Ti2GaN [P63/mmc] by r²SCAN => modulus of elasticity in shear 120 GPa, modulus of elasticity in tension 292 GPa
NiSn(BO3)2 [No. 148] by Boltzmann equation in r2SCAN+U => r2SCAN+U average phonon linewidth-to-frequency ratio at 300 K 0.9 %
ordered Hg0.25Zn0.75Se [No. 31], temperature: 300, mass of: Hg, mass: 24.3 by Boltzmann equation in r2SCAN+rVV10, with Hg's mass set to 24.3 => coherence fraction κC/(κP + κC) at 300 K from r2SCAN BTE calculations with one element's mass modified 3.19 %, four-phonon scattering fraction for heat-carrying modes at 300 K from the Boltzmann transport equation with r2SCAN and an altered atomic mass for one element 23.0 %, mean free path above which phonons carry half of the heat at 300 K (Boltzmann transport equation, r²SCAN, altered mass for one element) 119.1 nm, lattice thermal conductivity along the a axis at 300 K from the Boltzmann transport equation in r2SCAN with the atomic mass of one element changed 6.05 W m-1 K-1, b-axis lattice thermal conductivity at 300 K (BTE, r2SCAN) with the atomic mass of one element changed 6.14 W m-1 K-1, r²SCAN Boltzmann transport lattice thermal conductivity κ_lat along c at 300 K with an artificial mass for one element 6.38 W m-1 K-1
Sr5Nb2O10 [No. 36], (001)-oriented surface by r²SCAN => γ_surf 0.72 J/m²
Hf2ZrN4 [No. 63], (001)-oriented surface by r2SCAN+rVV10 (remark: may be polar) => γ_surf 2.23 J/m²
Ni4FeS4 [No. 99] by r²SCAN => maximum atomic magnetic moment μ_max 3.02 μ_B, saturation magnetic polarisation Js 0.00 T, magnitude of the spin polarization at the Fermi level 0.00 %, energetic preference for ferromagnetism over the lowest-lying alternative ordering -11 meV per magnetic atom
Ca3Al4Si6 [No. 164], (10-13)-oriented surface by r²SCAN => γ_surf 0.66 J/m²
Ca4OF6 [No. 137] by r²SCAN => magnetic moment 0.00 μB per atom
CrTiO3(OH) [No. 26] by r2SCAN+U => magnetic moment 0.00 μB per atom
Ti3Sn7O20 [No. 65] by r2SCANh => heat of formation -2.29 eV per atom
Nb4WSe10 [No. 160] by r2SCAN+rVV10 => cell volume per atom 22.1 Å3/atom
Au5Sn4Sb [R-3m] by r²SCAN => compression modulus 84 GPa
CaFe3O5 [No. 63], temperature: 300 by Boltzmann equation in r2SCAN+U => mean relative phonon linewidth at 300 K (BTE, r2SCAN+U) 2.96 %, wave-like tunneling fraction of the lattice thermal conductivity at 300 K from the Boltzmann transport equation with r2SCAN+U 10.13 %
CaGeO3 [No. 148] by r²SCAN => heat of formation -2.45 eV per atom [experiment: CaGeO3 (P-1): formation enthalpy = -1280 kJ/mol (298 K, thermochemical tables)]
Mg3Fe3(PO4)4 [No. 1] by r²SCAN => mass density 3.19 g cm⁻³, energy above the lowest-energy combination of other phases 24 meV/atom, cohesive energy (E_coh) 5.41 eV per atom
Ca2Mn(OH)6 [No. 14] by r2SCAN+U, with HSE06's ε∞ => ε(0) 12.4
CaBe2Ge2-type SrPd2Sb2, (112)-oriented surface by r²SCAN => work function 4.00 eV
La2IrGa [No. 11] by r²SCAN => heat of formation -0.74 eV per atom
Sn5O6 [No. 14] by HSE => theoretical direct band gap 2.25 eV, theoretical band gap with SOC 2.12 eV
LuFe4P2 [No. 136] by GGA-PBEsol (remark: the magnetic order is undecided) => maximum atomic magnetic moment μ_max 0.58 μ_B, saturation magnetic polarisation Js 0.31 T, magnitude of the spin polarization at the Fermi level 26 %, energetic preference for ferromagnetism over the lowest-lying alternative ordering 1 meV per magnetic atom
K3Ca2SbO6 [No. 12] by r2SCAN0 => ε(0) 9.0
Ca3V2O8 [No. 12] by r2SCAN+rVV10 => heat of formation -3.12 eV per atom [experiment: Ca3V2O8 (R3c): formation enthalpy = -3777.9 kJ/mol (298 K)]
LiPrAsH [No. 129] by Meep, on r2SCAN with the gap of HSE06 => polarization extinction ratio (PER) of the wire grid at 365 nm 25.3 dB, wire-grid polarizer transmittance at 365 nm 66 %
Gd3ScO6 [Cmc21] by HSE (remark: without scattering by spins) => lattice thermal conductivity κa at 300 K (Boltzmann transport, HSE06 hybrid functional) 3.01 W m-1 K-1, HSE06 phonon thermal conductivity in the b direction at 300 K from Boltzmann transport theory 2.81 W m-1 K-1, HSE06 lattice thermal conductivity κ_lat in the c direction at 300 K from the phonon Boltzmann equation 4.19 W m-1 K-1, isotropic average of κl at 300 K in the absence of isotopic disorder (HSE06 Boltzmann transport calculation) 3.34 W m-1 K-1, maximum directional lattice thermal conductivity κ_lat at T = 300 K (BTE with HSE06 force constants) 4.19 W m-1 K-1